HSE06 run on CrHfN (#129) finished: formation energy = -0.8 eV/atom
HSE06 run on In4PSb3 (#8) (remark: doubtful: it includes the strain energy of another functional's geometry) finished: mixing enthalpy with respect to P63mc InSb and P63mc InP = 42.75 meV atom⁻¹
PBEsol run on CuGaSe2 (#194) (remark: without LO-TO splitting) finished: top zone-centre optical mode = 328 1/cm [observed: CuGaSe2 (chalcopyrite, I-42d): highest zone-centre phonon 273 cm⁻¹ (single crystal, E mode, Raman)]
r2SCAN run on CaCdP4Sn2 (#82) finished: mean atomic volume = 27 A^3/atom
r2SCAN run on Al3Ru4W (#123) finished: mean atomic volume = 14 A^3/atom
PBEsol+SOC run on CoCuInNi (#47) finished: electronic DOS in a window of about ±0.4 eV centered on the Fermi energy = 1.061 states/eV per atom, largest on-site spin moment = 1.167 μ_B, maximum magnitude of the site-projected orbital moment = 0.089 μ_B
SevenNet-l3i5 (machine-learned potential) run on AgMg4Sc4Zn (#65) (remark: doubtful: it relaxed to a cell whose proportions differ from the given one's by over 8%) finished: softest optical mode frequency at q = 0 (negative if unstable) = 72.77 1/cm
LDA run on Ge4Mg7Zn (#215) finished: mean atomic volume = 20 A^3/atom
PET-MAD-S 1.6 (machine-learned potential) run on AgBr2Cl4Fr2Y (#139) finished: softest optical mode frequency at q = 0 (negative if unstable) = 28.98 1/cm
r2SCAN run on BiS12Sb5Sc2 (#1) finished: theoretical density = 4.056 g/cc, mean nearest-neighbour (NN) spacing = 2.490 Å, cell length a = 8.106 Å, lattice parameter b = 8.169 Å, c lattice constant = 8.178 Å, Bi–neighbour distance averaged over the 6 closest atoms = 2.888 Å
rVV10 run on SSe2 (#5), under biaxial strain of -0.5% in the (010) plane (remark: doubtful: it relaxed to a cell whose proportions differ from the given one's by over 8%) finished: theoretical direct gap Eg,dir = 1.085 eV
HSE06+D3(BJ) run on O2W (#160) finished: mean atomic volume = 11 A^3/atom [observed: O2W (P21/c): volume 11.09 Å³/atom (diffraction)]
optB88-vdW run on SnTe4Ti (#10), at a pressure of 1.5 GPa finished: electronic DOS in a window of about ±0.2 eV centered on the Fermi energy = 0.564 states/eV per atom
GFN1-xTB (tight binding) run on Ag9Au (#123) (remark: without LO-TO splitting) finished: top zone-centre optical mode = 158 1/cm
PBEsol run on AlMoN2Ta2 (#129) finished: formation energy = -0.8 eV/atom
AM05 run on CuMgTiZn (#216), under biaxial strain of +1% in the (110) plane finished: mean atomic volume = 15 A^3/atom